Compound  Symmetry  Case  Method  Remark  Result  observed
tetragonal Ru4ZnGa5  P4/mmm, #123  -  DFT-HSE06  -  near-Fermi-level density of states (DOS, window half-width ≈ 0.2 eV) 0.261 states/eV per atom; elastic tensor component C11 310.5 GPa; elastic tensor component C12 132.9 GPa; elastic tensor component C13 117.3 GPa; elastic tensor component C33 305.6 GPa  -
monoclinic ZrPtS4  P2/c, #13  -  MACE-MPA-0+D3(BJ) (machine-learned potential)  -  volume per atom 20.5 Å3/atom  -
orthorhombic VNiSi3  Cmmm, #65  -  DFT-r2SCAN  -  volume per atom 14.2 Å3/atom  -
Al2TaN3O  Immm  -  MACE-MPA-0 (machine-learned potential)  -  lowest zone-center optical phonon frequency (negative if imaginary) -343.5 cm-1  -
Ta3Ti2W3  Immm  +1.6% uniaxial strain along [001]  DFT-r2SCAN  -  computed band gap 0.00 eV  -
tetragonal Ca2CuAgNiO2S2  I-4m2, #119  -  OFR2  -  near-Fermi-level density of states (DOS, window half-width ≈ 0.2 eV) 0.367 states/eV per atom; spin polarisation of the electronic states near the Fermi level -61.18 %; maximum spin magnetic moment on a single atom 0.283 μ_B  -
Na2AgAuSe2  P-6m2  -  PET-OMat-S (machine-learned potential)  -  VRH shear modulus G 11.44 GPa; Hill-averaged Young's modulus 30.88 GPa; elastic tensor component C11 88.13 GPa; elastic tensor component C12 65.40 GPa; elastic tensor component C13 11.56 GPa; elastic tensor component C33 30.21 GPa  -
orthorhombic ScMnIr  Imma, #74  -  DFT-PBEsol  -  D_calc 10.62 g/cm3; nearest-neighbor distance averaged over all atoms 2.591 Å; length of lattice vector a 4.749 Å; lattice parameter b 5.340 Å; cell length c 7.202 Å; ⟨dNN⟩ (Sc site, 16-fold coordination) 3.002 Å  -
monoclinic Sc5HfN6  C2/m, #12  -  PET-OMAD-S (machine-learned potential)  without LO-TO splitting  highest-frequency Γ mode without LO–TO splitting 640 cm-1  -
rhombohedral K3TaSeTe3  R3m, #160  +1% [0001] uniaxial strain  DFT-r2SCAN  -  computed minimum direct band gap 1.604 eV  -
rhombohedral Zr4Ru2NiGa  R-3m, #166  -  DFT-r2SCAN  -  D_calc 8.229 g/cm3; nearest-neighbor distance averaged over all atoms 2.774 Å; length of lattice vector a 4.630 Å; cell length c 22.68 Å; ⟨dNN⟩ (Zr site, 14-fold coordination) 3.024 Å  -
Fe3Ni5  P4/mmm  at 3 GPa  mBEEF  -  net spin moment 1.47 μB/atom  -
orthorhombic PbVO3  Pnma, #62  in the CaVO3 lattice  DFT-PBEsol  -  incompressibility 294 GPa  -
cubic Nb3Pd  Pm-3n, #223  -  DFT-PBEsol  -  volume per atom 16.9 Å3/atom  -
GdOH  R-3m  +3% biaxial strain in the (0001) plane, other dimensions held  DFT-PBEsol  -  nearest-neighbor distance averaged over all atoms 2.334 Å; minimum first-shell coordination distance d_min of O 2.308 Å; largest O–ligand distance in the first coordination shell 2.319 Å  -
tetragonal Au3Mg4  I4/mmm, #139  -  DFT-PBEsol  -  volume per atom 17.8 Å3/atom  -
tetragonal MoGa  I41/amd, #141  -  DFT-r2SCAN  -  formation energy per atom 0.12 eV per atom  -
rhombohedral Pb4SrTe5  R-3m, #166  +0.8% isotropic strain within the (0001) plane  DFT-r2SCAN  -  average electron effective mass 0.20 m₀  -
orthorhombic La4RhCu3  Pmm2, #25  -  DFT-r2SCAN  -  incompressibility 55 GPa  -
trigonal Y9In3O2  P-3m1, #164  -  DFT-r2SCAN  -  length of lattice vector a 6.806 Å; cell length c 8.368 Å; D_calc 5.820 g/cm3; nearest-neighbor distance averaged over all atoms 2.614 Å; minimum first-shell coordination distance d_min of Y 2.363 Å; largest Y–ligand distance in the first coordination shell 2.428 Å  -
monoclinic soda ash  P21/m, #11  -  DFT-r2SCAN  -  volume per atom 11.9 Å3/atom  Na2CO3 (C2/m): volume 11.56 Å³/atom (295 K, diffraction)
monoclinic Rb2LaLuTe4  P2/m, #10  -  vdW-DF-cx  -  volume per atom 37.5 Å3/atom  -
triclinic Ba4C2N4Br2ICl  P1, #1  -  DFT-r2SCAN  doubtful  hole effective mass (harmonic mean over directions) 3.476 m₀  -
tetragonal VCu8  I4/mmm, #139  -  DFT-r2SCAN  not the ground state  formation energy per atom 0.08 eV per atom  -
monoclinic Pt2Cu3Au3  Pm, #6  Pm chemical order, 33% hetero-pairs  EAM (force field)  -  volume per atom 14.6 Å3/atom  -
hexagonal InGaS3  P61, #169  -  DFT-PBEsol  -  average electron effective mass 0.22 m₀  -
tetragonal Na2LaYS4  I-4m2, #119  -  DFT-r2SCAN  -  volume per atom 23.8 Å3/atom  -
orthorhombic Zr3AlN  Cmcm, #63  -1.5% [001] uniaxial strain  MACE-MPA-0 (machine-learned potential)  -  volume per atom 17.2 Å3/atom  -
tetragonal Nb2MoNi  P4/mmm, #123  -  DFT-r2SCAN  -  volume per atom 15.5 Å3/atom  -
tetragonal MgTaAu6  P4/mmm, #123  -1.2% isotropic strain within the (100) plane  DFT-PBEsol  -  near-Fermi-level density of states (DOS, window half-width ≈ 0.2 eV) 0.654 states/eV per atom; ΔE vs. the undeformed cell 0.564 meV/atom; average in-plane normal stress (+ tensile, − compressive) -0.610 GPa  -
tetragonal CoPd2Zn  P4mm, #99  -  DFT-HSE06  -  near-Fermi-level density of states (DOS, window half-width ≈ 0.2 eV) 0.329 states/eV per atom; spin polarisation of the electronic states near the Fermi level -27.59 %; maximum spin magnetic moment on a single atom 2.408 μ_B  -
cubic ScRuCuSn  F-43m, #216  -  LAK  -  formation energy per atom -0.32 eV per atom  -